First-principles data

Mo2Cr2CN3 (P3m1) / GGA-PBE (remark: doubtful) / lattice constant a: 2.805 Å / lattice constant c: 10.84 Å / density: 7.870 g/cm³ / mean distance to the nearest neighbour: 2.085 Å / shortest distance from C to its first shell of neighbours: 2.047 Å / longest distance from C to its first shell of neighbours: 2.174 Å
Sr2NbPbO6 (P4/mmm) / MACE-MPA-0 (machine-learned potential) / lowest optical phonon at the zone centre (negative if imaginary): -213.2 cm⁻¹
Ti5Al2C3 MAX phase / MACE-MPA-0 (machine-learned potential) / volume: 13.2 Å³ per atom
Bi5SbSe9, freestanding sheet / HSE06@PBE / computed smallest direct gap: 1.479 eV
L12 Cu3Ag (Pm-3m), -1% (001) biaxial strain / rVV10 / density of states within about 0.2 eV of the Fermi level: 0.279 states/eV per atom
CaPb2 (P63/mmc), -2% (0001) biaxial strain / LDA / density of states within about 0.2 eV of the Fermi level: 0.501 states/eV per atom / energy relative to the unstrained cell: 9.685 meV/atom / mean in-plane stress, positive in tension: -2.452 GPa
Au3NiCu4Sn4 (Amm2) / GGA-PBEsol / density: 11.26 g/cm³ / mean distance to the nearest neighbour: 2.595 Å / lattice constant a: 5.644 Å / lattice constant b: 5.621 Å / lattice constant c: 12.82 Å / mean distance from the Ni site to its 10 nearest neighbours: 2.725 Å
Mg2Zn4S3Se3 (P3m1) / PET-MAD-S 1.6 (machine-learned potential) / lowest optical phonon at the zone centre (negative if imaginary): 33.33 cm⁻¹
In3GaAs2Sb2 (Cm) / GGA-PBEsol / volume: 29.8 Å³ per atom
Hf2Ta2NbC5 (R-3m), +2% (0001) biaxial strain / optB88-vdW / density of states within about 0.2 eV of the Fermi level: 0.262 states/eV per atom
AuTlAsCl (P3m1), at 4 GPa / rev-vdW-DF2 (remark: doubtful) / mean Fermi velocity: 2.789 10⁵ m/s
InGaScAlO6 (R3) / WC / volume: 10.7 Å³ per atom
Al3Ta3N8 (P-6), under 15 GPa pressure / LDA / lattice constant a: 7.946 Å / lattice constant c: 3.197 Å / density: 6.990 g/cm³ / mean distance to the nearest neighbour: 1.832 Å / longest distance from Ta to its first shell of neighbours: 1.935 Å / change in volume: -8.711 %
rock-salt LiCl (Fm-3m), +1% biaxial strain in the (001) plane / r2SCAN+D3(BJ) (remark: doubtful; without LO-TO splitting) / highest zone-center phonon: 265 cm⁻¹; vs lab value: LiCl (Fm-3m): highest zone-centre phonon 201 cm⁻¹ (film, far-infrared transmission)
AlPS4 (I222) / r2SCAN+D3(BJ) / computed band gap: 2.72 eV
Au (Fm-3m) / RPBE / density of states within about 0.2 eV of the Fermi level: 0.285 states/eV per atom / mean Fermi velocity: 13.66 10⁵ m/s / shear modulus (Hill average): 30.02 GPa / Young's modulus (Hill average): 84.46 GPa / elastic constant C11: 169.6 GPa / elastic constant C12: 141.8 GPa; vs lab value: shear modulus 28.5 GPa (polycrystal, hard-drawn), Young's modulus 80 GPa (fcc, 298 K), C11 192.44 GPa (single crystal, 296.5 K), C12 166 GPa (single crystal)